HSE06+D3(BJ) predicts that SnPtMo2S8 (No. 187) has a density of electronic states g(E) within roughly 0.4 eV on either side of the Fermi level of 0.180 states/eV per atom. TASK predicts that Mg2Hg2TeSe3 (Cm) has a CBM effective mass of 0.20 m₀. r2SCAN gives CoAgSn4 (No. 123) a volume per atom of 22.3 Å3/atom. HSE06 gives rock-salt SnTe (-1% (111) biaxial strain) a calculated band gap of 0.00 eV. In the lab, unstrained SnTe (Fm-3m) shows a band gap of 0.2 eV. r2SCAN gives PtAl3 (Pm-3m) a density of electronic states g(E) within roughly 0.2 eV on either side of the Fermi level of 0.424 states/eV per atom, a mean Fermi velocity ⟨v_F⟩ of 6.829 10⁵ m/s, an intraband plasma frequency ω_p (isotropic average) of 7.443 eV and a ⟨ρλ⟩ (orientational average) of 8.252 10⁻¹⁶ Ω m². PBEsol predicts that Cs2MgH4 (I4/mmm) (+2.4% biaxial strain in the (100) plane) has a volume per atom of 19.4 Å3/atom. In experiments on unstrained Cs2MgH4 (Pnma), the volume is 23.59 Å³/atom (diffraction). PET-MAD-S 1.6 (machine-learned potential) gives In2PbBr6 (No. 146) a volume per atom of 34.1 Å3/atom. optB88-vdW+SOC gives Ta3Mn2Fe (No. 123) (at the lattice parameters of V3Mn2Fe) a density of electronic states g(E) within roughly 0.2 eV on either side of the Fermi level of 0.503 states/eV per atom, a max. atomic spin moment m_s of 0.375 μB and a largest orbital moment magnitude on any atom of 0.013 μB. r2SCAN predicts that Ga4AsBi3 (No. 121) has a softest optical mode frequency at q = 0 (negative if unstable) of 41.91 cm⁻¹. r2SCAN gives CoSi (Pnma) a unit-cell parameter a of 5.251 Å, a lattice parameter b of 2.892 Å, a lattice constant c of 5.980 Å, a mass per unit volume of 6.366 g/cm3 and a mean NN distance of 2.265 Å. When CoSi (FeSi type, P213) is measured, the density is 6.506 g/cm³. PBEsol predicts that TiNbCu2 (No. 123) has a Debye temperature from elastic constants of 365.1 K. HSEsol gives YHf2Rh3 (P4/mmm) a density of electronic states g(E) within roughly 0.2 eV on either side of the Fermi level of 0.526 states/eV per atom. PBEsol predicts that LaScGe2 (Amm2) has a heat of formation of -0.78 eV/atom. PET-OMAD-S (machine-learned potential) gives In2Se5 (I4/m) a B_0 of 22 GPa. HSE06 predicts that WCdInF6 (No. 149) (remark: doubtful: the cells may be in different spin or electronic states, so their differences needn't come from the stated change) has a volume per atom of 23.2 Å3/atom. SCAN gives Sr2Ge (No. 225) a heat of formation of -0.59 eV/atom.